Cs3ZnBr5 (I4/mcm): theory against experiment

Lattice constant c. Calculations give 15.21 Å with r²SCAN and 15 Å with GGA-PBEsol. In the lab it is 15.141 Å (X-ray diffraction).

Lattice constant a. Calculations give 9.679 Å with r²SCAN and 9.537 Å with GGA-PBEsol. Experiment gives 9.633 Å (X-ray diffraction).